Simulation summary

orthorhombic Cd3STe2 in Imm2 by PET-OMAD-S (machine-learned potential) (remark: without LO-TO splitting) => highest optical phonon frequency at Γ 265 cm⁻¹
monoclinic CaAlSiN3 (CASN) in P21 by optB88-vdW => calculated lowest direct bandgap 3.393 eV; vs experimental value: CaAlSiN3 (orthorhombic, Cmc21): band gap 4.91 eV
orthorhombic V5Os in Cmmm by optPBE-vdW => average DOS within approximately ±0.2 eV of the Fermi level 1.031 states/eV per atom
monoclinic Ca2N2F in C2/c, (001) biaxial strain, ε = -2% by optB86b-vdW => calculated energy band gap 0.00 eV
rhombohedral LaYPS in R3m by r²SCAN => lattice parameter a 4.088 angstrom, unit cell dimension c 20.17 angstrom, ρ 4.963 g/cm^3, average nearest-neighbour interatomic distance 2.852 angstrom
KNaNb2O6 in R3m by GGA-PBEsol => cell volume per atom 12.6 Å³/atom
NbRuSb half-Heusler, -3.6% equibiaxial strain in (001), other strain components zero by GGA-PBEsol => total energy per atom referenced to zero strain 72.94 meV/atom, average in-plane stress (tensile positive) -18.09 GPa
PdNiSi in P42/mmc by r²SCAN => ρ 7.728 g/cm^3, average nearest-neighbour interatomic distance 2.382 angstrom, lattice parameter a 3.803 angstrom, unit cell dimension c 5.741 angstrom, mean distance between the palladium site and the 4 closest atoms 2.382 angstrom
monoclinic Hf2ZrS4Se2 in Cm by HSE06+D3(BJ) => cell volume per atom 22.1 Å³/atom
orthorhombic Hf3Rh6Zn2Ga in Immm by HSEsol => average DOS within approximately ±0.4 eV of the Fermi level 0.322 states/eV per atom
rock-salt SrO in Fm-3m by r²SCAN => lattice parameter a 5.169 angstrom, ρ 4.982 g/cm^3, average nearest-neighbour interatomic distance 2.585 angstrom, shortest O–neighbor distance in the first coordination shell 2.585 angstrom, maximum distance from O to its first-shell neighbors 2.585 angstrom; vs experimental value: a = 5.16 Å (cubic), density 5.1 g/cm³ (rock-salt)
hexagonal PdPtGe in P63mc by HSE => average DOS within approximately ±0.2 eV of the Fermi level 0.266 states/eV per atom
hexagonal VP (vanadium phosphide) in P-6m2 by rMS-RPBEl => cell volume per atom 13.2 Å³/atom; vs experimental value: VP (P63/mmc): volume 13.62 Å³/atom (diffraction)
TiSiC2 in P63mc by MACE-MPA-0 (machine-learned potential) => ΔEf -0.12 eV/atom
monoclinic SrGeAs2O8 in C2/m by GGA-PBEsol => cell volume per atom 13.1 Å³/atom
trigonal Mg2CdP2 in P3m1 by r²SCANh => calculated lowest direct bandgap 1.965 eV